According to r2SCAN+U, NiSeO₄·H₂O (C2/c) has a calculated bandgap energy of 3.84 eV.

At the r2SCAN+rVV10 level, Ba₂Ca₂BiSbO (I4mm) (T/K = 300) shows a median group velocity of heat-carrying phonons along the direction of highest thermal conductivity of 1.9 km s⁻¹ and a median phonon lifetime (heat-carrying modes, κ_max direction) of 15 ps.

According to r2SCAN meta-GGA, CuRu₂(P₂O₇)₂ (P1̄) has a first-neighbor distance r(P–O) of 1.50 Å, a first-neighbor distance r(Cu–O) of 1.92 Å and a first-neighbor distance r(Ru–O) of 1.98 Å.

At the r2SCAN meta-GGA level, Cu₂HgSiSe₂S₂ (Fmm2) (remark: signs depend on the cell's orientation) shows an e15 component of the piezoelectric stress tensor of -0.68 C m⁻², an e24 component of the piezoelectric stress tensor of 0.41 C m⁻², an e31 component of the piezoelectric stress tensor of 0.22 C m⁻², an e32 component of the piezoelectric stress tensor of 0.26 C m⁻² and an e33 component of the piezoelectric stress tensor of 0.15 C m⁻².

At the r2SCAN meta-GGA level, BaZnSi (P6₃/mmc) shows a temperature coefficient of resistivity at 300 K of 0.37 % per K, a ρ(77 K) of 9.4 μΩ·cm, a ρ_wire (8 nm, 300 K, best of three axes) of 87 μΩ·cm, a current-weighted MFP at 300 K of 9.9 nm, a Drude momentum relaxation time at 300 K of 19 fs and an electronic thermal conductivity LσT at 300 K (Wiedemann–Franz) of 12 W m-1 K-1.

At the HSE06 hybrid DFT level, Li3Ta7O19 (P63/m) shows a high-frequency dielectric constant of 4.58, an index of refraction of 2.14, a birefringence of 0.033, a reflectance in the transparent region below the gap of 0.132 and an electronic polarizability of 43.7 Å³ per formula unit.

At the r2SCAN+rVV10 level, BaSr₂As₂ (P3̄m1) shows a Ba-projected mean phonon frequency of 72 1/cm, a Sr-projected mean phonon frequency of 111 1/cm and an As-projected mean phonon frequency of 120 1/cm.

At the r2SCAN meta-GGA level, La2SiO5 (C2/c) (at 300 K) shows a lattice thermal conductivity along the a axis of 1.9 W m-1 K-1, a LTC along the b-axis of 1.2 W m-1 K-1 and a κ_L,c of 1.7 W m-1 K-1.

At the r2SCAN+rVV10 level, Ba₃Mn₂S₆ (I4/mmm) shows a F_vib including zero-point energy at 50 K of 29 meV atom⁻¹, a F_vib including zero-point energy at 100 K of 25 meV atom⁻¹, a F_vib including zero-point energy at 200 K of 5 meV atom⁻¹, a F_vib including zero-point energy at 298 K of -27 meV atom⁻¹, a F_vib including zero-point energy at 600 K of -166 meV atom⁻¹ and a F_vib including zero-point energy at 1000 K of -409 meV atom⁻¹.

At the HSE06 with spin–orbit coupling level, electrons in Zn2InGaO5 (P63/mmc) shows an absolute Seebeck coefficient S(T = 900 K) at doping level N = 1e+18 cm⁻³ of -468 uV/K, an absolute Seebeck coefficient S(T = 900 K) at doping level N = 1e+19 cm⁻³ of -274 uV/K and an absolute Seebeck coefficient S(T = 900 K) at doping level N = 1e+20 cm⁻³ of -107 uV/K.

At the HSE06 hybrid DFT level, rocksalt rubidium bromide (Fm3̄m) shows a high-frequency dielectric constant of 2.42, an index of refraction of 1.56, a birefringence of 0.000, a reflectance in the transparent region below the gap of 0.047 and an electronic polarizability of 6.17 Å³ per formula unit. Experimentally, it has an electronic permittivity of 2.34 (NaCl type) and a refractive index of 1.553 (single crystal, at 589 nm, 298 K).

At the r2SCAN meta-GGA level, HfTiO4 (P1) (remark: signs depend on the cell's orientation) shows an ionic contribution to the Pockels coefficient r22 of 3.37 pm/V, an ionic contribution to the Pockels coefficient r43 of 1.48 pm/V, an ionic contribution to the Pockels coefficient r32 of 1.37 pm/V, an ionic contribution to the Pockels coefficient r61 of 1.48 pm/V, an ionic contribution to the Pockels coefficient r12 of 1.48 pm/V and an ionic contribution to the Pockels coefficient r11 of 1.16 pm/V.

At the r2SCAN+rVV10 and r2SCAN level, Mg₂CdTe₃ (Cc) shows a stiffness coefficient c11 of 61.0 GPa, a stiffness coefficient c12 of 30.9 GPa, a stiffness coefficient c13 of 27.4 GPa, a stiffness coefficient c22 of 61.1 GPa, a stiffness coefficient c23 of 27.4 GPa and a stiffness coefficient c33 of 65.0 GPa.

At the r2SCAN meta-GGA level, NaBa₃TaO₆ (R3̄c) shows a ΔE_f of -2.99 eV per atom.

At the r2SCAN meta-GGA level, La₂InGaO₆ (P2₁/c) shows a La-projected mean phonon frequency of 131 1/cm, an In-projected mean phonon frequency of 188 1/cm, a Ga-projected mean phonon frequency of 227 1/cm and an O-projected mean phonon frequency of 384 1/cm.

At the r2SCAN+rVV10 level, Mg₃Al₂Se₆ (R3) shows a Mg-projected mean phonon frequency of 255 1/cm, an Al-projected mean phonon frequency of 306 1/cm and a Se-projected mean phonon frequency of 139 1/cm.

At the r2SCAN meta-GGA level, BaMnRhO₆ (P312) shows a 298 K rms displacement ⟨u_c²⟩^(1/2) of barium atoms of 0.077 Å, a Ba RMS displacement ⊥ c at 298 K of 0.107 Å, a 298 K rms displacement ⟨u_c²⟩^(1/2) of manganese atoms of 0.087 Å, a Mn RMS displacement ⊥ c at 298 K of 0.068 Å, a 298 K rms displacement ⟨u_c²⟩^(1/2) of rhodium atoms of 0.083 Å and a Rh RMS displacement ⊥ c at 298 K of 0.064 Å.

At the r2SCAN+rVV10 level, molybdenum(IV) telluride (P6̄m2) shows an energy above the convex hull of 34 meV atom⁻¹, a cohesive energy of the solid of 3.94 eV per atom, a ρ of 6.87 g/cc and a DFT+SOC formation energy of -0.263 eV per atom. Experimentally, MoTe2 (P21/m) has a formation enthalpy of -84 kJ/mol, or -0.2902 eV/atom (powder, 298.15 K, quoted from O'Hare and Hope). Experimentally, MoTe2 (P63/mmc) has a cohesive energy of 4.05 eV per atom (heats of formation) and a density of 7.7 g/cm³.

According to r2SCAN+U, LaMn3Rh4O12 (Im-3) has a cell volume per atom of 10.7 Å³/atom.

According to PBEsol with spin–orbit coupling, SrIrGe₃ (I4mm) has a plasma frequency along the a axis of 3.6 eV and an ω_p (E ∥ c) of 4.5 eV.

According to r2SCAN with spin–orbit coupling, conduction electrons in BiIrTe (P2₁3) (remark: The undoped crystal's own electrons and holes change the coefficient by 10 μV/K or more up to 10¹⁸ per cm³ at 600 K and up to 10¹⁹ at 900 K, and the second set's often at heavier doping and lower temperature too. Those values hang on the gap, and on giving electrons and holes the same relaxation time. r2SCAN usually makes a gap too narrow. HSE06 gives these bands a gap of 0.86 eV) has an absolute Seebeck coefficient S(T = 300 K) at doping level N = 1e+18 cm⁻³ of -514 uV/K, an absolute Seebeck coefficient S(T = 300 K) at doping level N = 1e+19 cm⁻³ of -323 uV/K, an absolute Seebeck coefficient S(T = 300 K) at doping level N = 1e+20 cm⁻³ of -172 uV/K and an absolute Seebeck coefficient S(T = 300 K) at doping level N = 1e+21 cm⁻³ of -75 uV/K.

At the r2SCAN with spin–orbit coupling level, ordered Hg₀.₅Cd₀.₅Te (P3m1) (remark: The undoped crystal's own electrons and holes change the coefficient by 10 μV/K or more up to 10¹⁹ per cm³ at 300 K, up to 10¹⁹ at 600 K and up to 10²⁰ at 900 K, and the second set's often at heavier doping and lower temperature too. Those values, of which some even have their sign reversed, hang on the gap, and on giving electrons and holes the same relaxation time. r2SCAN usually makes a gap too narrow. HSE06 gives these bands a gap of 0.34 eV) shows a σ/τ at zero doping and T = 300 K of 0.26 ×10¹⁸ per Ω m s, a σ/τ at zero doping and T = 600 K of 0.88 ×10¹⁸ per Ω m s and a σ/τ at zero doping and T = 900 K of 1.7 ×10¹⁸ per Ω m s.

At the r2SCAN with spin–orbit coupling level, K₄PdP₂S₈ (P1̄) shows an intrinsic S at 900 K of -311 uV/K.

According to r2SCAN meta-GGA, Cs₃PdH₅ (P4/mbm) has a highest lattice vibrational frequency of 1871 1/cm.